K2MgC4 in I-42d
functional: DD-r2SCANH
excess of the least direct gap over the band gap by DD-r2SCANH: 0.08 eV

HgB2S4 in Ama2
functional: r2SCAN+rVV10
volume: 16.7 Å³/atom

KCuCl3 in Pnma
functional: DFT-r2SCAN
density: 2.95 g/cm³
energy above competing phases: 9 meV/atom
cohesive energy: 3.09 eV/atom
experimental value: KCuCl3 (monoclinic, P21/c): density 2.86 g/cm³

Mn5GaO8 in I-4m2
functional: DFT-r2SCAN
remark: the magnetic order is undecided
magnetic moment: 0.00 μB/atom

Hf5Ga4Pb in Pmmn
functional: DFT-r2SCAN
volume: 19.6 Å³/atom

ThGeF8 in Cmcm
functional: r2SCAN+rVV10
calculated band gap: 6.32 eV

BaAuSi in P63/mmc
functional: DFT-r2SCAN
bulk modulus: 61 GPa

FePd6C in R-3
functional: DFT-r2SCAN
density: 10.60 g/cm³
energy above competing phases: 144 meV/atom
cohesive energy: 4.57 eV/atom
states at Fermi level: 0.38 per eV per atom

CaLu2Se4 in Fd-3m
functional: r2SCAN+rVV10
density: 5.77 g/cm³
energy above competing phases: 76 meV/atom
cohesive energy: 5.26 eV/atom
experimental value: CaLu2Se4 (rhombohedral): density 6.1 g/cm³ (X-ray)

CuFeO(AsO4) in C2/c
functional: DFT-r2SCAN
calculated band gap: 1.28 eV

BaIn4Te3 in I4/mcm
functional: DFT-HSE06
calculated band gap: 0.00 eV

CuScS2 in P3m1
functional: HSEsol
calculated least direct gap: 2.68 eV
density: 4.03 g/cm³
energy above competing phases: -26 meV/atom
experimental value: smallest direct gap 2.3 eV (optical absorption)

Ce3O3Br2 in P4/nmm
functional: DFT-HSE06
calculated band gap: 0.13 eV

Ba2ZnWO6 in Fm-3m
functional: DFT-r2SCAN
volume: 13.4 Å³/atom
experimental value: volume 13.37 Å³/atom (diffraction)

ordered SrZnSb1.5As0.5 in I4mm
functional: r2SCAN+rVV10
formation energy: -0.73 eV/atom

barium monoaluminate in Imm2
functional: DFT-r2SCAN
magnetic moment: 0.00 μB/atom

LaCuS2 in P21/c
functional: DFT-r2SCAN
volume: 20.7 Å³/atom
experimental value: volume 20.86 Å³/atom (diffraction)

LaMnNiP2 in P4/nmm
functional: r2SCAN+rVV10
largest atomic moment: 3.45 μB
magnetisation: 0.00 T
size of the spin polarisation at Fermi level: 0.0 %
lead of parallel spins over the best other order: -221 meV per magnetic atom

Cs2LiScF6 in Fm-3m
functional: DFT-HSE06
calculated least direct gap: 9.23 eV
density: 4.33 g/cm³
energy above competing phases: 46 meV/atom

Eu2IBrF2 in P4mm
functional: DFT-HSE06
band gap by HSE06: 3.23 eV

Cs2C12(C2O4) in P-1
functional: DFT-HSE06
calculated least direct gap: 0.17 eV

Rb2Eu(CO3)2 in R-3m
functional: DFT-r2SCAN
formation energy: -2.11 eV/atom

Sc2MnCo in I4/mmm
functional: DFT-PBE
magnetic moment: 0.00 μB/atom

SrV2F6 in P-31m
functional: r2SCAN+U
volume: 14.8 Å³/atom